compound; space group; case; observed; theory; remark; volume per atom [A^3/atom]
CaO6PRaSc; F-43m, no. 216; -; -; PET-MAD-S 1.6 (machine-learned potential); -; 11.7
Al2Co3NiPtTi3; Cm, no. 8; -2.4% axial strain in the [010] direction; -; r2SCAN; -; 13.2
Mn3Sn; Fm-3m, no. 225; -1.5% axial strain in the [001] direction; unstrained Mn3Sn (P63/mmc): volume = 15.77 Å³/atom (diffraction); rVV10; "not the ground state; doubtful"; 13.8
Al4CuNi; P3m1, no. 156; (10-10) biaxial strain, ε = -2%; -; r2SCAN; -; 13.5
AlGaNSb; P3m1, no. 156; -; -; r2SCAN; -; 19.0
Cd4SSe2Te; Pmm2, no. 25; under an applied pressure of 2 GPa; -; PBEsol; -; 27.7
moganite (silicon(IV) oxide); -; (010) biaxial strain, ε = +0.8%; unstrained SiO2 (C2/c): volume = 12.67 Å³/atom (298 K, diffraction); PBEsol; -; 13.3
Au5Ir3; P4/mmm, no. 123; -; -; r²SCAN-L; -; 16.6
Y2CuZn4Ga3; P-4m2; +2% biaxial strain in the (100) plane; -; r²SCAN+SOC; -; 18.0
C6H21AlN3P; Cc; -; -; rVV10; -; 9.0
Al2SeTeZr2; P4mm, no. 99; (110) biaxial strain, ε = +2%; -; PET-OMat-S (machine-learned potential); -; 22.5
NbRu3Ta2; P4/mmm, no. 123; under an applied pressure of 20 GPa; -; PET-OMAD-S (machine-learned potential); -; 14.5
GeSbTa6; Pm-3, no. 200; -; -; MACE-MPA-0 (machine-learned potential); -; 17.8
CdMg4O6Zn; C2, no. 5; +1% axial strain in the [010] direction; -; PET-MAD-S 1.6 (machine-learned potential); -; 10.1
Ni7Pt; Cmmm, no. 65; (001) biaxial strain, ε = +2.4%; -; PET-OMat-S (machine-learned potential); -; 11.6
HfTi3O8; P2; -; -; PET-OMAD-S (machine-learned potential); -; 10.6